Simulation summary

In experiments on unstrained O4 Si1 Zr1 (amorphous), the band gap is 6.0 eV. When tetragonal O4 Si1 Zr1 in #119 (-1.2% biaxial strain in the (001) plane) is calculated with PBE0@PBE, the calculated band gap is 5.9 eV.
When Fe2OSe in P4/mmm is calculated with DFT (LDA) (remark: not the ground state), the net moment is 1.4 μB per atom.
We ran EAM (force field) on Fe2Au3Ni3 in P-4m2 (remark: without LO-TO splitting) and found that its top optical phonon is 224 cm⁻¹.
When trigonal C2 Nb1 Si1 in #156 is calculated with DFT-PBE, the volume is 12 Å³ per atom.
When orthorhombic Bi1 O2 Sb1 Te2 in #65 (at 4.5 GPa) is calculated with DFT-PBE, the lattice constant a is 7.267 Å, the lattice constant b is 11.66 Å, the lattice constant c is 3.269 Å, the density is 7.409 g/cm³, the mean distance to the nearest neighbour is 2.430 Å and the shortest distance from O to its first shell of neighbours is 2.129 Å.
We ran PET-OMat-S (machine-learned potential) on MoCr2Sn6 in C222 (remark: not the ground state) and found that its energy of formation is 0.3 eV per atom.
We ran PBEsol0 on orthorhombic Ge1 Li8 O8 Pb1 in #38 and found that its calculated band gap is 4.1 eV.
When monoclinic Mn1 Ni1 P2 S6 in #5 (+2.4% biaxial strain in the (001) plane) is calculated with rev-vdW-DF2, the volume is 20 Å³ per atom.
When orthorhombic B4 Co1 Fe3 in #44 (+1% uniaxial strain along [100]) is calculated with SCAN, the net moment is 0.6 μB per atom.
When an atomically thin sheet of B1 N1 is calculated with DFT-PBE (remark: without LO-TO splitting), the top optical phonon is 1345 cm⁻¹.
We ran DFT-r2SCAN on orthorhombic Al3 As1 In3 Sb5 in #25 (+1% biaxial strain in the (001) plane) and found that its longest distance from Sb to its first shell of neighbours is 2.816 Å and its strain normal to the (001) plane is -1.026 %.
When cubic Br2 Sr1 in #225 (on the lattice of SrCl2) is calculated with PW91, the calculated band gap is 4.8 eV.
Experiment gives AlSb (F-43m) a bulk modulus of 58.2 GPa (zincblende). When cubic AlSb is calculated with PET-OMat-S (machine-learned potential), the bulk modulus is 49 GPa.
When tetragonal Cu2 Sc1 in #139 is calculated with DFT-r2SCAN, the energy of formation is -0.2 eV per atom.
We ran DFT-PBEsol on monoclinic Al2 Ga1 Sb3 in #9 and found that its lattice constant a is 7.532 Å, its lattice constant b is 13.05 Å, its lattice constant c is 7.532 Å, its density is 4.654 g/cm³, its mean distance to the nearest neighbour is 2.656 Å and its β of the conventional cell is 109.4 °.
When cubic Co1 Fe7 in #229 is calculated with DFT-PBEsol, the lattice constant a is 5.592 Å, the density is 8.544 g/cm³, the mean distance to the nearest neighbour is 2.421 Å, the shortest distance from Co to its first shell of neighbours is 2.421 Å and the longest distance from Co to its first shell of neighbours is 2.421 Å.
When monoclinic Al1 Ga1 In4 P6 in #8 is calculated with r2SCAN+D3(BJ), the hole mass (harmonic mean over directions) is 0.221 m_e.
Experiment gives InP (F-43m) a volume of 25.27 Å³/atom (diffraction). When zinc-blende InP is calculated with PET-MAD-S 1.6 (machine-learned potential), the volume is 26 Å³ per atom.
We ran MACE-MPA-0 (machine-learned potential) on monoclinic Ge3 Ni2 Pt2 Si1 in #6 and found that its volume is 15 Å³ per atom.
We ran DFT-PBE on hexagonal Al1 Co1 in #187 and found that its density of states within about 0.2 eV of the Fermi level is 0.657 states/eV per atom, its mean Fermi velocity is 4.459 10⁵ m/s, its spin polarisation near the Fermi level is -19.61 %, its largest spin moment on one atom is 0.699 μB, its Drude plasma energy (mean over directions) is 5.933 eV and its Drude plasma energy (in the basal plane) is 4.339 eV.
Experiment gives CaF2 (Fm-3m) a band gap of 12.1 eV (bulk). When CaF2 in Fm-3m is calculated with GW (G₀W₀@PBE), the calculated band gap is 10.9 eV.
In the lab, unstrained GaN (wurtzite, P63mc) shows a band gap of 3.4 eV (at Γ). We ran DFT-PBEsol on alpha-GaN (+3% biaxial strain in the (11-20) plane) and found that its calculated smallest direct gap is 1.173 eV.
We ran DFT-PBEsol on VN in P63/mmc (+0.5% biaxial strain in the (0001) plane) and found that its density of states within about 0.2 eV of the Fermi level is 0.401 states/eV per atom, its mean Fermi velocity is 2.859 10⁵ m/s, its energy relative to the unstrained cell is 0.967 meV/atom and its mean in-plane stress, positive in tension is 3.703 GPa.
We ran DFT (LDA) on monoclinic B3 N6 Sc2 Y1 in #5 (remark: doubtful) and found that its hole mass (harmonic mean over directions) is 2.013 m_e.
When tetragonal B2 Li1 Na1 O4 in #82 (-2.4% uniaxial strain along [110]) is calculated with DFT-PBE, the mean electron mass is 0.65 electron masses.
We ran DFT-PBE on tetragonal O6 Pb1 Ru2 Sn1 in #123 and found that its volume is 13 Å³ per atom.
When unstrained SiC (3C, F-43m) is measured, the refractive index is 2.639 (at 633 nm, 300 K, electro-optic coefficient measurement). When unstrained SiC (zincblende, F-43m) is measured, the electronic permittivity is 6.48. We ran DFT-PBE on 3C-SiC (+3% uniaxial strain along [110], other dimensions held) and found that its lowest optical phonon at the zone centre (negative if imaginary) is 728.5 cm⁻¹, its mean electronic relative permittivity is 7.108 and its long-wavelength refractive index (mean over directions) is 2.666.
We ran DFT-PBEsol on trigonal Fe1 Mn1 Pd1 in #156 (remark: not the ground state) and found that its net moment is 2.2 μB per atom.
We ran DFT-PBE on hexagonal Bi1 Br1 Cd2 in #187 and found that its energy of formation is -0.2 eV per atom.
When an atomically thin sheet of O1 Pb1 is calculated with PBEsol+SOC, the calculated band gap is 2.5 eV.
In experiments on AgGaO2 (3-layer polytype, R-3m), the highest zone-centre phonon is 674 cm⁻¹ (powder, Raman). We ran DFT-PBE on 2H-AgGaO₂ in #194 (remark: without LO-TO splitting) and found that its top optical phonon is 652 cm⁻¹.
We ran DFT (LDA) on rhombohedral Al2 Se1 Te1 in #160 (remark: doubtful) and found that its mean electron mass is 0.37 electron masses.